Computed values

FeI2 in P4/mmm (on the lattice of CuI2) was studied in LDA, where its density of states within about 0.2 eV of the Fermi energy equals 1.561 states/eV per atom, its average Fermi velocity equals 2.143 10⁵ m/s, its spin polarization near EF equals -84.57 % and its largest local magnetic moment (spin contribution) equals 2.823 Bohr magnetons. When unstrained FeI2 (P-3m1) is measured, the ordered moment is 3.7 μB (for Fe).
Within r²SCAN, ZrTaTi2Si4 (zirconium tantalum titanium silicide) in Pmmm is found to have a calculated band gap Eg of 0.00 eV.
Pb2TiRuO6 in Pmm2 (+0.8% biaxial strain in the (001) plane) was studied in r²SCAN, where its largest local magnetic moment (spin contribution) equals 1.082 Bohr magnetons.
ferroelectric orthorhombic ZrO2 (-3.6% biaxial strain in the (100) plane) was studied in PET-OMat-S (machine-learned potential), where its E_strain equals 36.11 meV per atom and its avg. in-plane stress (+ = tension) equals -13.06 GPa.
Within AM05, BiVSe4 in P-6m2 (+1% biaxial strain in the (0001) plane) is found to have a magnetic moment per atom of 0.14 μB/atom.
alpha-quartz SiO2 was studied in PBEsol, where its calculated band gap Eg equals 5.61 eV. When it is measured, the band gap is 9.0 eV (quartz, approximate).
Within PBEsol, TaW4 in Fmmm is found to have an E_form of -0.05 eV atom⁻¹.
Within PET-OMat-S (machine-learned potential), Co4NiSi10 (cobalt nickel silicide) in I4/m (-1.5% biaxial strain in the (001) plane) is found to have a V/N of 12.7 Å³ per atom.
CaCdGeP2 in P63mc was studied in PBEsol, where its calculated band gap Eg equals 0.00 eV.
LaAlO3 in I4/mcm was studied in SevenNet-l3i5+D3(BJ) (machine-learned potential), where its E_form equals -3.43 eV atom⁻¹. When La2Al2O6 (R-3c) is measured, the formation enthalpy is -3588 kJ/mol, or -3.7185 eV/atom (298 K).
In4NAs3 in Amm2 was studied in LDA, where its E_form equals -0.05 eV atom⁻¹.
ScNiZn in Cmcm was studied in PET-OMat-S (machine-learned potential), where its lowest ω_opt(Γ) (< 0 if imaginary) equals 110.5 cm-1.
In3Ga3N4As2 in P3m1 (+1% biaxial strain in the (10-10) plane, other dimensions held) was studied in PET-OMAD-S (machine-learned potential), where its E_strain equals 2.514 meV per atom and its avg. in-plane stress (+ = tension) equals 2.307 GPa.
calcite-type AlBO3 in R-3c was studied in PBEsol, where its effective mass of electrons equals 0.92 m_0.
Within SevenNet-l3i5 (machine-learned potential), Pt2AgCu5 in Cmmm (+0.75% biaxial strain in the (010) plane) is found to have a V/N of 13.7 Å³ per atom.
Within rev-vdW-DF2, MnS2 (manganese sulfide) in Pa-3 is found to have a unit cell dimension a of 5.496 angstrom, a crystal density of 4.763 g/cm³, an average nearest-neighbor distance ⟨dNN⟩ of 2.281 angstrom and a shortest interatomic distance involving Mn of 2.288 angstrom. Measurements on MnS2 (hauerite, Pa-3) find a density of 3.46 g/cm³ (specific gravity).